Cd<sub>2</sub>Fe<sub>3</sub>Si (R-3m), +2.4% biaxial strain in (0001), no Poisson relaxation by SevenNet-0 (machine-learned potential) → E<sub>strain</sub> 11.44 meV per atom, direction-averaged in-plane stress σ<sub>ip</sub> (positive for tension) 4.946 GPa
SrRu<sub>2</sub>GeAs (I4mm), +3% biaxial strain in (001), no Poisson relaxation by PET-OMat-S (machine-learned potential) (remark: without LO-TO splitting) → maximum zone-center phonon frequency (no LO-TO splitting) 243 cm⁻¹
La<sub>2</sub>CuAsS<sub>5</sub> (Ima2), constrained to the La<sub>2</sub>CuSbS<sub>5</sub> lattice by DFT (PBEsol) → min. optical phonon freq. at Γ (imag. as negative) 10.20 cm⁻¹
Ca2Au2SeTeF2 (P4mm) by r2SCAN meta-GGA (remark: doubtful) → average electronic part of the relative permittivity 7.391, long-wavelength index of refraction (isotropic average) 2.719
Mg<sub>2</sub>Sc<sub>2</sub>Ni (I4/mmm) by DFT-LDA → formation enthalpy -0.25 eV/atom
Mo<sub>4</sub>Se<sub>3</sub> (R-3m) by rVV10 → formation enthalpy 0.18 eV/atom
NaCaLaBr<sub>6</sub> (P3) by DFT (PBEsol) (remark: without LO-TO splitting) → maximum zone-center phonon frequency (no LO-TO splitting) 147 cm⁻¹
AlB2-type ZrB<sub>2</sub> by TM → average volume per atom 10.1 Å³ per atom [measured: volume = 10.18 Å³/atom (diffraction)]